We ran PBE+D3(BJ) on S substituting for Se (S_{Se}) (site 2 of 2) in gamma-GaSe (1 in 14) and found that its ΔE_sub is -0.30 eV. When N substituting for O (N_{O}) (6-fold site) in SrCu2O3 (Pmmn) (8.33% N) is calculated with PBE, the lattice parameter along the a axis is 4.048 Å, the cell parameter along the b axis is 11.24 Å, the lattice parameter c is 3.729 Å, the average bond length at the dopant site (2 nearest neighbors) is 1.841 Å and the change in cell volume per atom is 2.635 %. When AgIn (C2/m) is calculated with PBE, the lattice parameter along the a axis is 5.146 Å, the cell parameter along the b axis is 3.658 Å, the lattice parameter c is 4.914 Å, the crystal density is 8.478 g cm⁻³, the average distance from each atom to its closest neighbor is 2.907 Å and the β (conventional cell) is 109.4 °. When the (001) surface of CaCl2-type CaBr2 (Pnnm) (8.6 Å film) is calculated with optB86b-vdW, the computed smallest direct gap is 4.405 eV. We ran PET-OMat-S (machine-learned potential) on the (100) surface plane of VO2(R) (11.5 Å film) and found that its surface energy γ is 1.03 J m-2. We ran r2SCAN on P substituting for Se (P_{Se}) (next to 3 Pt) in SnPtSe4 (P-3m1) (25% P) and found that its DOS near EF (about ±0.4 eV) is 0.277 states/eV per atom. We ran PBEsol on rutile-type IrO2(100) (11.2 Å film) and found that its surface energy γ is 2.26 J m-2. We ran MACE-MPA-0 (machine-learned potential) on wurtzite MgS(10-10) (7.0 Å film) and found that its surface energy γ is 0.50 J m-2. When LaRhSi3(100) (I4mm) (12.7 Å film) is calculated with SevenNet-0 (machine-learned potential), the surface energy γ is 0.94 J m-2. When N substituting for As in In4AsP3 (P-43m) (1 in 4) is calculated with HSE06, the computed largest eigenvalue gap in the neighborhood of the Fermi level is 0.838 eV and the computed highest occupied to lowest unoccupied eigenvalue gap is 0.838 eV. When O substituting for N (O_{N}) in Zr2N (P42/mnm) (1 in 8) is calculated with LDA, the DOS near EF (about ±0.4 eV) is 0.520 states/eV per atom. When NbSi3C4 (P3m1) is calculated with GFN1-xTB (tight binding), the DOS near EF (about ±0.4 eV) is 0.469 states/eV per atom. When Ge7C (P-43m) is calculated with LDA, the heat of formation is 0.31 eV per atom. We ran HSE06@PBE on Li2TaNbO6 (R-3) and found that its computed energy gap is 4.73 eV. When Cs2SiF6(110) (Fm-3m) (9.4 Å film) is calculated with PBEsol, the average distance from each atom to its closest neighbor is 2.016 Å, the height difference between the highest and lowest nuclei in the film is 8.509 Å and the shortest interatomic distance is 1.698 Å. When SnGe3 (R3m) is calculated with r2SCAN, the heat of formation is 0.05 eV per atom. In the lab, CdI2 (P63mc) shows a band gap of 3.2 eV (an indirect gap, at an unstated temperature, by optical absorption, on a single crystal). We ran HSE03 on Se substituting for I (Se_{I}) (site 3 of 6) in 6H-CdI2 (P3m1) (4.17% Se) and found that its computed largest eigenvalue gap in the neighborhood of the Fermi level is 2.540 eV, its computed highest occupied to lowest unoccupied eigenvalue gap is 0.000 eV, its M_tot per cell is 1 μB and its highest spin moment of any atom is 0.327 μB. When a neutral Si vacancy defect (Vac_{Si}) in Zn2GeSiN4 (Pc) (32-atom cell, from the pure elements) is calculated with PBE (remark: doubtful: it includes the strain energy of another functional's geometry), the formation energy E_f is 11.07 eV. When Cd3ZnS4 (P3m1) (under -2.4% of biaxial strain in the (0001) plane (on the ordered crystal's own axes)) is calculated with LDA, the lattice parameter along the a axis is 3.874 Å and the lattice parameter c is 13.49 Å. We ran r2SCAN on ZrTa6C7 (C2/m) and found that its DOS near EF (about ±0.4 eV) is 0.290 states/eV per atom. We ran r2SCAN on Ta5NbN3 (Cm) and found that its lattice parameter along the a axis is 5.287 Å, its cell parameter along the b axis is 9.175 Å and its lattice parameter c is 4.939 Å. When TiCo5In2N2 (I4/mmm) is calculated with PBEsol, the net spin moment is 0.49 μB/atom. We ran EAM (force field) on the (0001) surface of AuAg2 (P-3m1) (21.7 Å film) and found that its surface energy γ is 0.78 J m-2. When Li4Cd2SiGeO8 (Pm) is calculated with LDA (remark: doubtful), the hole effective mass (harmonic mean over directions) is 1.874 m₀.